CsSmS2 (R-3m): theory against experiment

Lattice constant a. Measurements give 4.161 Å. Calculations give 4.155 Å with GGA-PBEsol.

Lattice constant c. Experiment gives 24.072 Å. Calculations give 23.62 Å with GGA-PBEsol.